## skutterudite IrAs3, Sn at the As position
DD-RSH-CAM results
transition level ε(0/-1) measured from the VBM: 0.00 eV
transition level ε(0/-1) measured down from the CBM: 0.51 eV

## TaCsB2O6 [Pmn21], N at the O position, site 2a at 0 0.48 0.74
r2SCAN with HSE06 band edges results
N_unpaired (q = +1): 0.00
N_unpaired (q = 0): 1
N_unpaired (q = -1): 0.00

## Bi14MoO24 [P1], (1-11) surface, ending in BiO over Bi2O3, from the bulk band edges
r2SCAN results
electron affinity (EA): 2.29 eV

## β-Ga2O3 [C2/m], Al on Ga's site next to Si on Ga's site
PBE0 results
binding energy (energy released on pairing) for Al(Ga)× + Si(Ga)• → (Al(Ga)–Si(Ga))•: 0.00 eV

## zinc oxide (ZnO), Si at the Zn position next to Li at the Zn position
HSE06 results
remark: a level of Li_Zn(0) may be missing; Li_Zn probably holds its hole too weakly here
binding energy (energy released on pairing) for p-type limit, E_F = E_v: 0.96 eV
binding energy (energy released on pairing) for neutral pair from neutral constituents: 3.49 eV

## Be2Si2AsP3 [C2], Al at the Be position
HSE06 results
transition level ε(+1/0) measured from the VBM: 1.63 eV
transition level ε(+1/0) measured down from the CBM: 0.05 eV

## 8H-ZnS, vacancy on the Zn sublattice, site 2b at 1/3 2/3 0.12
r2SCAN with HSE06 band edges results
remark: further charges may be stable
emission bandwidth at room temperature for electron capture by a center of charge -1: 0.36 eV

## aluminum fluoride (AlF3) [Cmcm]
r2SCAN results
mean atomic volume: 12.2 Å^3/atom
lab value: volume = 12.36 Å³/atom (diffraction)

## gallium tantalum oxide (GaTaO4) [C2/m], (111) surface plane, top layer O, then TaO and Ga, from the bulk band edges
HSE06 results
electron affinity (EA): 2.92 eV

## lanthanum nickel boride (La3Ni13B2) [P6/mmm], (0001) surface plane, top layer 2 Ni, then La
r2SCAN results
workfunction: 3.40 eV

## tetragonal SnO, vanadium diffusing interstitially, +3 charge state
r2SCAN results
remark: The search reached its limit of time before it had tried every likely hop, so a lower path is likelier than usual; r2SCAN's barrier changed by +0.93 eV from the smaller supercell to the larger, so it may not be converged in the cell's size; The lowest form's or the saddle's largest moves, in the smaller cell and then in HSE06, add up to over 0.8 Å, so HSE06's value is less sure
(0 0 1) in-plane migration barrier: 1.84 eV

## PdGeO4 [C2/m], As at the Ge position, in equilibrium with the phases into which the crystal would decompose
r2SCAN+rVV10 with HSE06 band edges results
remark: further charges may be stable
formation energy with the Fermi level at midgap: -0.38 eV

## C4H6HgN8 [I41/a], (001) surface plane, top layer a half-occupied layer of Hg, then N, 2 N (out of N2H), CN, H (out of N2H), H, H, C, a half-occupied layer of Hg and N
r2SCAN+rVV10 results
change in distance of the outermost Hg atoms from the slab midplane on relaxation: -1.33 Å

## In3GaO6 [R-3], F on O's site, site 18f at 0.02 0.2 0.4, in the growth that favours it most
r2SCAN with HSE06 band edges results
formation energy E_f of the defect with charge +1 for a Fermi level at the top of the valence band: -2.96 eV
formation energy E_f of the defect with charge 0 for a Fermi level at the top of the valence band: 0.01 eV

## calcium aluminum oxide (Ca3Al2O6) [I4/mmm], H interstitial
DD-RSH-CAM results
transition level ε(+1/-1) measured from the VBM: 2.97 eV
transition level ε(+1/-1) measured down from the CBM: 2.91 eV

## barium iron oxide (BaFe4O7) [P63/m], (10-10) surface plane, top layer BaFe2O4, then Fe4O6
r2SCAN+U results
m_loc of the uppermost Fe sites: 3.60 μ_B